Computed values

formula & symmetry & system & theory & remark & result & experimental value \\
\hline
Mg$_{4}$ZnS$_{2}$Te$_{3}$ & R3m & - & DFT-r2SCAN & - & volume 28.0 Å³ per atom & - \\
In2GaAsSb2 & I-4m2 & - & PBE0 & - & computed band gap 0.71 eV & - \\
D019 WCo3 & P63/mmc & -3% uniaxial strain along [0001], other dimensions held & EAM (force field) & - & lowest optical phonon at the zone centre (negative if imaginary) -94.25 cm⁻¹ & - \\
SiGeS$_{2}$Se$_{2}$ & Imma & - & HSE06+D3(BJ) & - & bulk modulus 22 GPa & - \\
Au2ZnSiS4 & Pmn21 & - & vdW-DF2 & - & formation energy -0.45 eV per atom & - \\
TaReS$_{2}$Se$_{2}$ & P3m1 & - & rVV10 & - & elastic constant C33 69.50 GPa; elastic constant C44 10.08 GPa; Poisson's ratio (Hill average) 0.323 & - \\
BaTiS$_{3}$ & P4mm & - & DFT-HSE06 & - & computed smallest direct gap 1.249 eV & BaTiS3 (hexagonal room-temperature phase, P63cm): band gap 0.3 eV (300 K, scanning tunnelling spectroscopy) \\
CsTlY$_{2}$Se$_{4}$ & P$\bar{6}$m2 & - & DFT-HSE06 & - & formation energy -1.77 eV per atom & - \\
SrAg$_{2}$Se$_{2}$ & P$\bar{3}$m1 & - & vdW-DF3-opt1 & - & bulk modulus 58 GPa & - \\
In$_{5}$GaN$_{4}$As$_{2}$ & P1 & - & vdW-DF2 & - & density of states within about 0.4 eV of the Fermi level 0.096 states/eV per atom & - \\
LiVPtZn & F$\bar{4}$3m & - & PBEsol+DMFT & - & computed band gap 0.00 eV & - \\
α-TiPt & - & uniaxial strain ε = +3% along [001] & MEAM (force field) & - & energy relative to the unstrained cell 9.592 meV/atom; uniaxial stress, positive in tension 6.556 GPa & - \\
SbGaO$_{3}$ & Pcca & - & DFT-HSE06 & - & volume 13.5 Å³ per atom & - \\
BaAgBi & P63/mmc & - & PET-OMAD-S (machine-learned potential) & - & formation energy -0.65 eV per atom & - \\
In$_{2}$Si & C2/m & - & DFT-PBEsol & - & density of states within about 0.2 eV of the Fermi level 0.382 states/eV per atom & - \\
Pb$_{7}$Si & P$\bar{4}$3m & - & PET-OMat-S (machine-learned potential) & - & volume 40.0 Å³ per atom & - \\
In$_{3}$Ga$_{3}$Al$_{2}$P$_{8}$ & R3m & - & DFT-PBEsol & - & volume 22.1 Å³ per atom & - \\
Sc$_{2}$CH$_{2}$ & P$\bar{3}$m1 & - & HSE06+D3(BJ) & - & bulk modulus 133 GPa & - \\
Y$_{6}$Al$_{2}$O & Fm$\bar{3}$m & - & revTPSS & doubtful: it includes the strain energy of another functional's geometry & formation energy -0.85 eV per atom & - \\
Na$_{2}$ZrO$_{3}$ & C2/c & - & TASK & - & computed band gap 6.05 eV & - \\
GaWCN & P3m1 & - & PET-OMat-S (machine-learned potential) & - & shear modulus (Hill average) 55.38 GPa; Young's modulus (Hill average) 150.9 GPa; elastic constant C11 258.2 GPa; elastic constant C12 135.2 GPa; elastic constant C13 120.3 GPa; elastic constant C33 398.1 GPa & - \\
CdI2-type VI$_{2}$ & - & uniaxial strain ε = +3% along [1$\bar{1}$00] & HSE06+D3 & - & magnetic moment 1.00 μB per atom & - \\
Ba$_{2}$LuPO$_{6}$ & Fm$\bar{3}$m & under biaxial strain of -0.8% in the (001) plane & r2SCAN+rVV10+SOC & - & volume 12.4 Å³ per atom & - \\
Al$_{4}$P$_{3}$As & R3m & under biaxial strain of -0.5% in the (0001) plane & DFT-HSE06 & - & computed band gap 1.98 eV & - \\
BaMgBO$_{3}$F & P$\bar{6}$ & - & r2SCAN+D3(BJ)-ATM & - & computed band gap 4.85 eV & - \\
Ba2PtCu & Amm2 & - & DFT-PBEsol & - & volume 29.0 Å³ per atom & - \\
Ta2CO & P4/mmm & - & DFT-r2SCAN & - & density 14.62 g/cm³; mean distance to the nearest neighbour 2.217 Å; mean distance from C to its 6 nearest neighbours 2.229 Å; mean distance from O to its 6 nearest neighbours 2.229 Å & - \\
Cs$_{3}$Rb$_{3}$H$_{3}$BrCl$_{2}$ & Cm & - & DFT-r2SCAN & - & volume 35.7 Å³ per atom & - \\
face-centered cubic Pd & - & under biaxial strain of +0.8% in the (110) plane & DFT-HSE06 & - & computed band gap 0.00 eV & unstrained Pd (Fm-3m): band gap 0 eV (a metal, no gap) \\
MgZn$_{3}$S$_{3}$Te & P3m1 & - & HISS+SOC & - & computed smallest direct gap 1.065 eV & - \\
HfPtSi & P-62m & - & MACE-MPA-0 (machine-learned potential) & - & shear modulus (Hill average) 72.07 GPa; Young's modulus (Hill average) 192.0 GPa; energy relative to the F-43m structure -18.96 meV/atom; Poisson's ratio (Hill average) 0.332; longitudinal speed of sound in a polycrystal 4.576 km/s; transverse speed of sound in a polycrystal 2.295 km/s & - \\
Ba$_{3}$PCl$_{3}$ & Pm$\bar{3}$m & - & DFT-r2SCAN & - & formation energy -2.34 eV per atom & - \\